Simulation summary

compound  space group  system  theory  remark  atomic volume [Å^3/atom]  experimental value
hcp Cd  -  at 3 GPa  PET-OMat-S (machine-learned potential)  -  21  Cd (P63/mmc) at ambient pressure: volume 21.59 Å³/atom (diffraction)
Na3As-type Na₃Sb  -  -2% biaxial strain in the (0001) plane  rSCAN  -  28  unstrained Na3Sb (P63/mmc): volume 29.48 Å³/atom (diffraction)
diamond-cubic Ge  Fd-3m  -  GFN1-xTB (tight binding)  -  24  volume 22.64 Å³/atom (298 K, diffraction)
Na2Te  Fm-3m  -  DFT (PBE)  -  33  volume 32.42 Å³/atom (diffraction)
rock-salt CsF  Fm-3m  at 4 GPa  DFT-LDA  -  23  CsF (Fm-3m) at ambient pressure: volume 27.11 Å³/atom (diffraction)
hexagonal close-packed Re  -  -  r2SCAN meta-GGA  -  15  volume 14.71 Å³/atom (diffraction)
zinc-blende InAs  F4̄3m, no. 216  at 4.5 GPa  DFT-LDA  -  26  InAs (F-43m) at ambient pressure: volume 27.79 Å³/atom (diffraction)
InAlN₂  R3̄m, no. 166  -  DFT (PBEsol)  -  10  -
AlSc₂N₃  P3̄m1, no. 164  +2% biaxial strain in the (10-10) plane  DFT (PBEsol)  -  11  -
zinc-blende InP  F4̄3m, no. 216  -1.5% biaxial strain in the (001) plane  DFT-LDA  -  24  unstrained InP (F-43m): volume 25.27 Å³/atom (diffraction)
InPdAu  F4̄3m, no. 216  -  DFT (PBEsol)  -  20  -
Pt₂Si  I4/mmm, no. 139  at 3 GPa  DFT (PBEsol)  -  15  Pt2Si (I4/mmm) at ambient pressure: volume 15.49 Å³/atom (diffraction)
θ-CuAl₂  I4/mcm, no. 140  at 6 GPa  DFT (PBEsol)  -  14  CuAl2 (I4/mcm) at ambient pressure: volume 14.96 Å³/atom (diffraction)
rutile SnO2  P42/mnm  -  revTPSS  -  12  volume 11.92 Å³/atom (diffraction)
B11 AgZr  P4/nmm, no. 129  +3.6% uniaxial strain along [110]  PET-MAD-S 1.6 (machine-learned potential)  -  20  unstrained AgZr (P4/nmm): volume 19.85 Å³/atom (diffraction)
CsNa3I4  Pm-3m  -  DFT (PBEsol)  -  41  -
MoSi2-type Ti2Pd  I4/mmm  -1.5% biaxial strain in the (001) plane  MEAM (force field)  doubtful: it relaxed to a cell whose proportions differ from the given one's by over 8%  16  unstrained Ti2Pd (I4/mmm): volume 16.00 Å³/atom (diffraction)
LaAl2Ge2  P-3m1  -2% uniaxial strain along [0001]  AM05  -  22  unstrained LaAl2Ge2 (P-3m1): volume 22.43 Å³/atom (diffraction)
delta-Ni₂Al₃  P3̄m1, no. 164  -  DFT (PBE)  -  14  -
GeSi₃  P4̄m2, no. 115  -  Tersoff (force field)  -  21  -
CdO  Fm3̄m, no. 225  at 4 GPa  BLYP  -  14  CdO (Fm-3m) at ambient pressure: volume 12.94 Å³/atom (diffraction)
rock-salt RbBr  Fm-3m  -  DFT (PBE)  -  43  volume 40.65 Å³/atom (diffraction)
CuAl  R3̄m, no. 166  -  r2SCAN meta-GGA  -  13  CuAl (C2/m): volume 14.03 Å³/atom (diffraction)
AlPtNi  I4mm, no. 107  -  DFT (PBEsol)  -  13  -
AlGaBP₃  P3m1, no. 156  -  DFT (PBEsol)  -  17  -
otavite (CdCO₃)  R3̄c, no. 167  -  MACE-MPA-0 (machine-learned potential)  -  12  volume 11.39 Å³/atom (diffraction)
Al₂PAs  P3m1, no. 156  +1.2% biaxial strain in the (0001) plane  GFN1-xTB (tight binding)  -  22  -
GaBNP  P3m1, no. 156  +1.5% biaxial strain in the (0001) plane  r2SCAN meta-GGA  -  12  -
antifluorite Be₂C  -  at 15 GPa  DFT (PBEsol)  -  6  Be2C (Fm-3m) at ambient pressure: volume 6.77 Å³/atom (diffraction)
GeSiC₂  P4̄m2, no. 115  -1% uniaxial strain along [001]  DFT (PBEsol)  -  11  -
PbCdY  F4̄3m, no. 216  -  PET-OMAD-S (machine-learned potential)  -  28  -
Ga2PAs  R-3m  -  MACE-MPA-0 (machine-learned potential)  -  18  -